DFT results

BaZnF4 [Cmcm]; RS-DDH; calculated direct gap E_g,dir 9.265 eV
tetragonal CsNaPdH2 (cesium sodium palladium hydride) [I4mm, #107], (001)-plane biaxial strain: +0.75%; LMBJ; calculated direct gap E_g,dir 1.620 eV
rhombohedral AlGa3BAs5 [R3m, #160], fixed Ga3AlBP5 cell; HISS+SOC; calculated direct gap E_g,dir 1.316 eV
cubic Li3N (lithium nitride) [Pm-3m, #221], under uniaxial strain of +1% in the [001] direction; hybrid DFT (HSE06); calculated direct gap E_g,dir 2.509 eV
orthorhombic Sc2SSe2 [Immm, #71], pressure: 2 GPa; DFT (PBEsol) (remark: doubtful: the gap is so narrow that the bands may be crossed or inverted); calculated direct gap E_g,dir 0.785 eV
rhombohedral TaAg3SSe3 [R3m, #160]; DFT (PBEsol); calculated direct gap E_g,dir 2.131 eV
wurtzite ZnS [P63mc], -1.2% uniaxial strain along [11-20]; hybrid DFT (HSE06); calculated direct gap E_g,dir 3.272 eV [lab value: unstrained ZnS (2H, P63mc): band gap 3.91 eV (2 K, gap at Gamma)]
Ge3H12GaN [R3m]; HSE06+D3; calculated direct gap E_g,dir 5.477 eV
orthorhombic Cs2H2FBr3 [Fmm2, #42]; GW (G₀W₀@r2SCAN); calculated direct gap E_g,dir 6.759 eV
rhombohedral Sn4S7Se [R3m, #160], pressure: 1.5 GPa; hybrid DFT (HSE06); calculated direct gap E_g,dir 1.763 eV
trigonal Ga5Al3Sb8 (gallium aluminum antimonide) [P3m1, #156]; DFT (PBEsol); calculated direct gap E_g,dir 0.198 eV
rhombohedral Sr2AsI [R-3m, #166], under uniaxial strain of -1.5% in the [1-100] direction; GW (G₀W₀@r2SCAN); calculated direct gap E_g,dir 2.759 eV
Sc2In2AlN5 [R3m], at 8 GPa; hybrid DFT (HSE06); calculated direct gap E_g,dir 3.667 eV
rhombohedral Mg4ZnSe5 (magnesium zinc selenide) [R3m, #160], under uniaxial strain of +1.5% in the [1-100] direction; HISS; calculated direct gap E_g,dir 3.339 eV
2H-WSe2 [P63/mmc], +1.5% biaxial strain in the (0001) plane; GW (G₀W₀@HSE06); calculated direct gap E_g,dir 1.860 eV [lab value: unstrained WSe2 (P63/mmc): smallest direct gap 1.62 eV (300 K, piezoreflectance)]
Zn2AsBr [P-4m2]; TASK; calculated direct gap E_g,dir 2.701 eV
trigonal Cd4SSeTe2 [P3m1, #156]; hybrid DFT (HSE06); calculated direct gap E_g,dir 0.987 eV
tetragonal BaTa2O6 (barium tantalum oxide) [P4/mmm, #123]; DD-RSH-CAM; calculated direct gap E_g,dir 4.742 eV [lab value: BaTa2O6 (tetragonal, P4/mbm): band gap 3.8 eV]
Cd3S2Te [I-4m2]; hybrid DFT (HSE06); calculated direct gap E_g,dir 1.444 eV
LuCoH6 [R-3m]; DFT (r2SCAN); calculated direct gap E_g,dir 2.431 eV
tetragonal ScGaAlN3 (scandium gallium aluminum nitride) [I4mm, #107], pressure: 10 GPa; hybrid DFT (HSE06); calculated direct gap E_g,dir 1.919 eV
rhombohedral CaPdH6 (calcium palladium hydride) [R-3m, #166]; DD-r2SCANH; calculated direct gap E_g,dir 4.056 eV
hexagonal RbZnAs (rubidium zinc arsenide) [P63/mmc, #194], fixed KZnAs cell; DFT (r2SCAN); calculated direct gap E_g,dir 0.986 eV
trigonal Sr2CdI6 (strontium cadmium iodide) [P-31m, #162], pressure: 4.5 GPa; LAK; calculated direct gap E_g,dir 2.680 eV
γ-Sr2GeSe4, -2.25% biaxial strain in (001), no Poisson relaxation; hybrid DFT (HSE06); calculated direct gap E_g,dir 2.629 eV [lab value: unstrained Sr2GeSe4 (Ama2): band gap 2.0 eV (optical)]
rhombohedral Ga4BAs5 [R3m, #160], under uniaxial strain of -0.5% in the [11-20] direction; r2SCAN+D4; calculated direct gap E_g,dir 0.225 eV
orthorhombic Sc6AlN7 (scandium aluminum nitride) [Immm, #71], (001)-plane biaxial strain: +1.6%; HSE12s; calculated direct gap E_g,dir 1.667 eV; elastic strain energy 9.061 meV per atom; direction-averaged in-plane stress σ_ip (positive for tension) 8.170 GPa
KNaMg2Si4O10F2 [C2/m], -4.5% uniaxial strain along [100], other dimensions held; hybrid DFT (HSE06); calculated direct gap E_g,dir 7.417 eV
tetragonal Sc3InN4 (scandium indium nitride) [I4/mmm, #139], pressure: 1.5 GPa; evGW@r2SCAN; calculated direct gap E_g,dir 2.059 eV
antiferrodistortive TiSrO3; DFT (r2SCAN); calculated direct gap E_g,dir 2.311 eV [lab value: band gap 3.2 eV (single crystal, 4.2 K, spectroscopic ellipsometry)]
monoclinic Bi3Al3Cd3SeS2 [Cm, #8]; hybrid DFT (HSE06); calculated direct gap E_g,dir 0.247 eV
rhombohedral Sc4In3N7 (scandium indium nitride) [R3m, #160]; GW (G₀W₀@r2SCAN); calculated direct gap E_g,dir 2.380 eV